DFT results

## P₂SeS₄ (space group I4̄, #82)
r2SCAN results
density: 2.54 g/cm³
decomposition energy ΔEd (compound minus competing phases): 74 meV atom⁻¹
cohesive energy (E_coh): 3.14 eV atom⁻¹

## La₄Co₃GeC₃ (space group Pm3̄n, #223)
r2SCAN results
G: 44 GPa
modulus of elasticity: 116 GPa

## YFeO3 (space group P63cm)
r2SCAN results
net spin moment: 0.0 Bohr magnetons per atom

## AlB2-type zirconium diboride
r2SCAN results
K0: 243 GPa
experiment: bulk modulus 240.1 GPa (single crystal, 300 K, rectangular parallelepiped resonance)

## Mn₂GeTaSe₆ (space group P3m1, #156)
r²SCAN+rVV10 results
density: 6.57 g/cm³
decomposition energy ΔEd (compound minus competing phases): 90 meV atom⁻¹
cohesive energy (E_coh): 4.21 eV atom⁻¹
DOS at the Fermi level: 0.19 per eV per atom

## SrRuO(O₂)₂ (space group P4/mcc, #124)
r²SCAN+U results
theoretical energy gap: 1.7 eV

## Cr2GeC MAX phase (space group P63/mmc), double counting: fixed, bands: r2scan, kelvin: 600
r²SCAN+DMFT at 600 K with a fixed double counting results
magnetic-ion contribution to the states at the poorer edge of the DMFT gap (0 if there is no gap or a wide band sets it): 0.00 %

## Heusler Co2FeGe (space group Fm-3m)
revTPSS results
theoretical energy gap: 0.0 eV

## AgSb₃Te₂ (space group P3̄m1, #164)
r²SCAN+rVV10 results
net spin moment: 0.0 Bohr magnetons per atom

## Li₂MgHfO₄ (space group I4̄m2, #119)
HSE06 results
theoretical energy gap: 5.2 eV

## CuV₂Se₄ (space group Fd3̄m, #227)
r²SCAN+rVV10 results
density: 5.76 g/cm³
decomposition energy ΔEd (compound minus competing phases): 47 meV atom⁻¹
cohesive energy (E_coh): 4.32 eV atom⁻¹
DOS at the Fermi level: 0.46 per eV per atom

## Cr₂Ru₂O₁₁ (space group P1̄, #2)
r²SCAN+U+rVV10 results
G: 29 GPa
modulus of elasticity: 69 GPa

## CuMgGe₃N₅ (space group P222₁, #17)
r2SCAN results
atomic volume: 12 A^3/atom

## Ni₂BeAs₂ (space group P6₃mc, #186), spin-paired calculation
r²SCAN+rVV10 results
theoretical energy gap: 0.0 eV

## RbSrI₃ (space group Cmcm, #63)
diffusion Monte Carlo on cohesion (with LDA's fixed nodes) results
DMC cohesive energy: 3.26 eV atom⁻¹

## Rb₂CrCl₅·H₂O (space group Pnma, #62)
r²SCAN+U results
atomic volume: 22 A^3/atom
experiment: volume 21.94 Å³/atom (295 K, diffraction)